First-principles data

r2SCAN predicts that Zn3AuInO5 (space group P3m1) (remark: the crystal is unstable) has a decomposition energy for Zn(s) release of 2.88 eV per Zn atom.
HSE06+D3 gives C2H4As4O4 (space group P21/m, no. 11) a formation energy of -0.50 eV atom⁻¹.
r2SCAN predicts that SrAu4S3 (space group P21/m) has a magnetic moment per atom of 0.00 μB/atom.
r2SCAN predicts that fergusonite LuNbO4 (space group C2/c) has a rigidity modulus of 65 GPa and a tensile modulus of 172 GPa.
In experiments on CoPt (phase not stated), the band gap is 0 eV (metallic, no gap). r2SCAN predicts that L10 CoPt (space group P4/mmm, no. 123) has a computed energy gap of 0.00 eV.
Measurements on SiO2 (P42/mnm) find an optical gap of 8.75 eV (single crystal, 290 K, optical absorption threshold). HSE06 predicts that silica (SiO2) (space group Ibam, no. 72) has a computed smallest direct gap of 7.82 eV.
r2SCAN predicts that the potassium vanadium telluride KVTe2 (space group Cmcm, no. 63) (remark: the magnetic order is undecided) has a maximum on-site magnetic moment of 2.16 Bohr magnetons, a magnetic polarization J of 0.20 T, a magnitude of the spin polarization at the Fermi level of 77 % and a magnetic energy difference ΔE = E_other − E_FM (lowest-energy other order) of 0.0 meV per magnetic atom.
r2SCAN, harmonic predicts that the palladium telluride Pd3Te2 (space group Cmcm, no. 63) has a softest optical mode frequency at the Γ point (r2SCAN, negative for an unstable mode) of 41 cm-1, a highest Γ-point phonon frequency without LO-TO splitting (r2SCAN) of 177 cm-1, a lowest cell-doubling phonon frequency (r2SCAN, negative if imaginary) of 30 cm-1, a largest-magnitude imaginary frequency in the r2SCAN phonon spectrum (shown as negative, 0 if none) of 0 cm-1, a maximum phonon frequency (r2SCAN) of 178 cm-1 and an average phonon frequency ⟨ω⟩ calculated with r2SCAN of 103 cm-1.
r2SCAN gives YVO4 (space group P4/nbm) a magnetic moment per atom of 0.00 μB/atom.
r2SCAN gives ScIn3O3 (space group P-3) a density ρ of 6.26 g/cm3, a formation energy with respect to competing phases of 58 meV per atom, an atomisation energy per atom of 4.80 eV atom⁻¹ and a DOS at E_F of 0.15 per eV per atom.
r2SCAN predicts that titanium digermanide (TiGe2) (space group Cmcm, no. 63) has a formation energy of -0.40 eV atom⁻¹.
r2SCAN+U+rVV10 gives Pb3TiO4 (space group Pm) an atomic volume of 17.0 Å3/atom.
r2SCAN gives the Ti4CrMnInAl(112) surface (space group Pmm2, no. 25) a surface energy γ of 1.83 J m-2.
PBEsol gives NiPdAu3 (space group Cm) a formation energy of 0.01 eV atom⁻¹.
r2SCAN+U gives FeRhO3 (space group R-3) a maximum on-site magnetic moment of 3.87 Bohr magnetons, a magnetic polarization J of 0.00 T and a magnetic energy difference ΔE = E_other − E_FM (lowest-energy other order) of -23 meV per magnetic atom.
r2SCAN predicts that Ta7Si (space group P4/mmm) has a formation energy of -0.22 eV atom⁻¹.
r2SCAN gives SmCuHg intermetallic (space group P63/mmc, no. 194) an atomic volume of 21.6 Å3/atom.
r2SCAN+rVV10 gives the titanium telluride Ti3Te7 (space group P21/m, no. 11) a density ρ of 5.89 g/cm3, a formation energy with respect to competing phases of 15 meV per atom, an atomisation energy per atom of 3.96 eV atom⁻¹ and a DOS at E_F of 0.36 per eV per atom.
r2SCAN+rVV10 predicts that the titanium tungsten oxide Ti2WO7 (space group P21/c, no. 14) has a formation energy of -2.94 eV atom⁻¹.
HSE06 predicts that ZnGe2(NH3)2(CH3)2SeS3 (space group P1, no. 1) has an atomic volume of 19.8 Å3/atom.
r2SCAN+rVV10 predicts that Ni3AgAs3 (space group P21/m) has a magnetic moment per atom of 0.00 μB/atom.
an optimally tuned hybrid (PBE-based, with a spin-orbit correction) predicts that NiAs-type magnesium telluride has an offset of the lowest direct gap above the band gap, calculated with the optimally tuned hybrid of 1.35 eV.
r2SCAN+DMFT at 600 K with a fixed double counting predicts that the hafnium molybdenum carbide Hf2MoC3 (space group P-3m1, no. 164) has a magnetic-ion character at the poorer band edge in DMFT, set to 0 if gapless or if a wide band determines the gap of 0.00 %.
r2SCAN+U predicts that MnOF (space group Pmn21, no. 31) has a formation energy of -2.32 eV atom⁻¹.
r2SCAN+U gives CeClF (space group P42/mmc, no. 131) a formation energy of -2.94 eV atom⁻¹.
r2SCAN+rVV10 gives the copper indium bromide CuInBr4 (space group P-3, no. 147) a formation energy of -0.78 eV atom⁻¹.
r2SCAN predicts that the (110) face of strontium tantalum hydride SrTa2H6 (space group Fd-3m, no. 227) (remark: perhaps lowered by a distortion) has a surface energy γ of 1.09 J m-2.
r2SCAN gives NdRu2O5 (space group P2/c) a density ρ of 6.21 g/cm3, a formation energy with respect to competing phases of 401 meV per atom and a DOS at E_F of 0.29 per eV per atom.
r2SCAN gives the scandium palladium hydride Sc7Pd3H8 (space group P4/mmm, no. 123) a K_0 of 110 GPa.
r2SCAN predicts that the barium zinc oxide BaZnO (space group Cmcm, no. 63) has a density ρ of 6.35 g/cm3, a formation energy with respect to competing phases of 41 meV per atom, an atomisation energy per atom of 3.94 eV atom⁻¹ and a DOS at E_F of 0.10 per eV per atom.
r2SCAN gives Ba11Fe6O8(AsO4)8 (space group C2, no. 5) a density ρ of 4.89 g/cm3, a formation energy with respect to competing phases of 76 meV per atom and an atomisation energy per atom of 5.09 eV atom⁻¹.
HSE06 predicts that LiSi2N3 (space group Pbcn) has an atomic volume of 9.7 Å3/atom.